Crystal	Symmetry	System	experimental value	Method	Result
Mg2Cd2CaZnSe6	Cm	-	-	r2SCAN	static dielectric constant κ 8
ordered AlAs0.5P0.5	R3m	-	-	SevenNet-0+D3(BJ) (machine-learned potential)	volume 21 Å^3/atom
LiCdH2	P4/mmm	at 10 GPa	-	PET-MAD-S 1.6 (machine-learned potential)	volume 10 Å^3/atom
ilmenite-type ZnSnO3	R-3	+1.5% biaxial strain in the (0001) plane	-	PBEsol	energy relative to the unstrained structure 5.310 meV atom⁻¹; mean in-plane stress σ∥ (positive = tensile) 5.089 GPa
LiInOTe	Pmm2	-2.25% biaxial strain in the (001) plane, other dimensions held	-	PBE	calculated band-gap energy 0.0 eV
L10 MnGa	P4/mmm	-	-	r2SCAN	magnetic moment per atom 1.4 Bohr magnetons per atom
RuCu2	Fm-3m	-	-	r2SCAN	calculated band-gap energy 0.0 eV
Na3PS4 (sodium tetrathiophosphate)	P-421c	-	volume = 21.44 Å³/atom (300 K, diffraction)	LDA	volume 20 Å^3/atom